Computed values

Calculations on HfN₃Zr₂ in #187 with PET-OMAD-S (machine-learned potential) yield a lowest optical phonon at the zone centre (negative if imaginary) of 71.45 cm⁻¹.

With WC, we obtain for BaSrO2 in R-3m (-3% biaxial strain in the (0001) plane) a calculated smallest direct gap of 2.487 eV.

Calculations on CoZn in P-6m2 (+2.25% biaxial strain in the (0001) plane, other dimensions held) with DFT-r2SCAN yield a density of states within about 0.2 eV of the Fermi level of 0.674 states/eV per atom, a mean Fermi velocity of 4.156 10⁵ m/s, a spin polarisation near the Fermi level of -61.96 % and a largest spin moment on one atom of 1.848 μB.

With PBEsol+D3(BJ), we obtain for AlAs₂Ga₂N in #156 (biaxially strained by +1.5% in the (0001) plane) a density of states within about 0.2 eV of the Fermi level of 0.102 states/eV per atom.

With DFT-HSE06, we obtain for ordered Zr₀.₇₅Ti₀.₂₅S₂ in #38 a calculated smallest direct gap of 1.344 eV.

In the lab, Sb (R-3m) shows a highest zone-centre phonon of 149.8 cm⁻¹ (A7 (Sb-I), 300 K, Raman spectroscopy). Calculations on rhombohedral Sb with DFT-r2SCAN (remark: without LO-TO splitting) yield a highest zone-center phonon of 157 cm⁻¹.

Calculations on AlN₆Sc₅ in #146 with HSEsol yield a calculated band gap of 1.79 eV.

Calculations on Cl₂Ga in #52 with HSE06@PBE yield a calculated smallest direct gap of 4.586 eV.

Experimentally, TiO2 (P42/mnm) has a shear modulus of 111.6 GPa (Hill average of measured elastic constants) and a Young's modulus of 284.2 GPa (density 4250 kg/m3, read from graph). With SevenNet-0 (machine-learned potential), we obtain for anatase TiO2 in I41/amd a shear modulus (Hill average) of 48.99 GPa, a Young's modulus (Hill average) of 134.6 GPa and an energy relative to the C2/m structure of 8.01 meV/atom.

Calculations on CdCoO₂ in #166 (lattice parameters set to CoNiO₂ values) with PBE+U yield a magnetic moment of 0.75 μB per atom.

With DFT-PBEsol, we obtain for Sn3S2Se in C2/m (C2/m order) a density of 5.662 g/cm³, a mean distance to the nearest neighbour of 2.872 Å, a lattice constant a of 7.102 Å, a lattice constant b of 12.32 Å, a lattice constant c of 7.106 Å and a β of the conventional cell of 109.6 °.

With Tersoff (force field), we obtain for ordered Si₀.₁₂₅Ge₀.₈₇₅ in #38 (ε_[010] = -1%, uniaxial) an energy relative to the unstrained cell of 0.984 meV/atom and a uniaxial stress, positive in tension of -1.422 GPa.